First-principles data

With HSE, we obtain for VFeSb [P63/mmc] (+3% uniaxial strain along [1-100], other dimensions held) a computed bandgap energy of 0.00 eV.
Calculations on Zr2CO [R3m] with DFT-LDA yield an enthalpy of formation of -2.00 eV/atom.
With EV93, we obtain for Pt7Ni2 [P-31m, trigonal] (+2.4% equibiaxial strain in (11-20)) a DOS near EF (about ±0.2 eV) of 1.429 states/eV per atom, a spin polarisation in the vicinity of the Fermi level of -47.50 % and a largest atomic spin magnetic moment of 1.013 μ_B.
With GGA-PBEsol, we obtain for CaHgBr2 [R-3m, rhombohedral] a θD from elastic constants of 98.38 K.
Calculations on Rb2BaThSe4 [P2/m] with r²SCAN+D3(BJ)+SOC yield a volume of 35.2 Å³ per atom.
Calculations on MgSc2N [R-3m] with optB86b-vdW yield a volume of 17.5 Å³ per atom.
Calculations on K4Na2Li2TeSe3 [Fmm2, orthorhombic] with r²SCAN yield a static relative permittivity of 9.7.
Calculations on ZnGa2Se2S2 [C2, monoclinic] with HISS+SOC yield an incompressibility of 51 GPa.
Calculations on Ca2Zn3Al [Cm, monoclinic] with r²SCAN yield a room-temperature resistivity of 22.0 μΩ cm.
With MACE-MPA-0 (machine-learned potential), we obtain for LiTiNO [P-6m2] a C44 of 111.8 GPa and a ν (Hill average) of 0.360.
With r²SCAN, we obtain for VCoGe [F-43m] an enthalpy of formation of -0.40 eV/atom.
Calculations on Y2Ir2Ga [Immm] with GGA-PBEsol yield an enthalpy of formation of -0.85 eV/atom.
With GGA-PBEsol, we obtain for Sn4Pb2SiC [I-4, tetragonal] a DOS near EF (about ±0.4 eV) of 0.217 states/eV per atom, a Hill shear modulus of 23.65 GPa, a polycrystalline Young's modulus (Hill) of 61.66 GPa, a highest Γ-point phonon frequency of the simulation cell of 508.2 1/cm, a formation energy referenced to the I-42d phases of Sn2PbSi and Sn2PbC of 0.571 meV per atom and a ν (Hill average) of 0.304.
With r²SCAN, we obtain for Li2AgBiI6 [R3, rhombohedral] a volume of 35.5 Å³ per atom.
Calculations on PtPd [Pmmn, orthorhombic] with PET-OMAD-S (machine-learned potential) yield an incompressibility of 237 GPa.
Calculations on CsRb2Au3Br6 [C2/m, monoclinic] with GGA-PBEsol yield a direction-averaged optical dielectric constant of 2.443 and an orientationally averaged refractive index in the long-wavelength limit of 1.563.
Calculations on Ga3AlP2Sb2 [R3m, rhombohedral] (keeping the Ga3AlP2As2 lattice) with HSE (remark: doubtful) yield a computed bandgap energy of 0.40 eV.
Calculations on Nb2HgCl6 [C2/m] with r²SCAN+D3(BJ)+SOC yield a volume of 23.7 Å³ per atom.
With GGA-PBEsol, we obtain for SnPb3Ge8 [Cm] an average distance d_avg from Sn to the 4 nearest atoms of 2.783 Å and an average distance d_avg from Pb to the 4 nearest atoms of 2.836 Å.
With HSE, we obtain for TeO3 [R-3c] a computed bandgap energy of 2.91 eV. Experimentally, it has a band gap of 3.25 eV (VF3-type rhombohedral (phase I, beta-TeO3), powder).
Calculations on alpha-oxygen (O) (1.5 GPa) with r²SCAN+D3(BJ) yield a largest atomic spin magnetic moment of 0.832 μ_B.
Calculations on CsRbK4Te2H2 [I4/mmm, tetragonal] with r²SCAN+D3(BJ)-ATM yield a direction-averaged optical dielectric constant of 3.647, an orientationally averaged refractive index in the long-wavelength limit of 1.910 and a birefringence (ne − no) of 0.002.
With r²SCAN+SOC, we obtain for BaCd2Pb3S6 [C2/m, monoclinic] an enthalpy of formation of -0.90 eV/atom.
Calculations on Hf3VN [Pm-3m, cubic] with GGA-PBEsol (remark: without LO-TO splitting) yield an ω_max(Γ) of 581 1/cm.
With HSE, we obtain for MgBe2S3 [Cc, monoclinic] a computed minimum direct band gap of 4.404 eV.
With GGA-PBEsol, we obtain for Sc2HfN3 [P-3m1, trigonal] a volume of 11.2 Å³ per atom.
Calculations on Ru2CuAl [P4mm] with r²SCAN yield a volumetric mass density of 9.355 g/cm^3, a ⟨dNN⟩ of 2.532 Å, an a-axis length of 2.858 Å, a lattice parameter c of 6.361 Å and a ⟨dNN⟩ (Ru site, 13-fold coordination) of 2.718 Å.
Calculations on In4S4TeSe [Imm2, orthorhombic] (sheared by +3% between the [010] and [001] axes) with CHGNet 0.3.0 (machine-learned potential) yield an energy difference ΔE with respect to the unstrained lattice of 0.301 meV per atom and a shear stress of 0.110 GPa.
With GGA-PBEsol, we obtain for InTa3B8 [P6/mmm, hexagonal] a C33 of 209.4 GPa, a C44 of 49.53 GPa, a ν (Hill average) of 0.232, a longitudinal sound speed in the polycrystalline material of 5.627 km/s, a speed of sound (shear waves, polycrystal) of 3.325 km/s and a θD from elastic constants of 507.7 K.
With GGA-PBEsol, we obtain for BeZnGe2As4 [I-4, tetragonal] a minimum optical phonon frequency ω_min at the Γ point (imaginary modes negative) of 80.82 1/cm.
Calculations on CaPbCdO2ICl [Cm, monoclinic] with r²SCAN yield a computed bandgap energy of 3.36 eV.
With GGA-PBEsol, we obtain for NiPt5Fe2 [I4/mmm] (-3.6% biaxial strain in the (001) plane) (remark: without LO-TO splitting) an ω_max(Γ) of 252 1/cm.